Computed values

O6Pb2SnTi in Pmm2, orthorhombic, +6.75% shear, axes [100] and [010] / r²SCAN / calculated band gap: 2.3 eV
ScAl3N4 in Cm / r²SCAN / calculated band gap: 4.0 eV
iron(II) bromide in P-3m1, trigonal, in the FeCl2 lattice / rev-vdW-DF2 / calculated band gap: 0.0 eV
Ba2BiNbO6 in Pmm2, orthorhombic / PBE0@PBE / calculated band gap: 3.3 eV; vs measured: Ba2BiNbO6 (double perovskite, R-3): band gap 2.8 eV (film, 300 K, UV-vis-NIR absorption)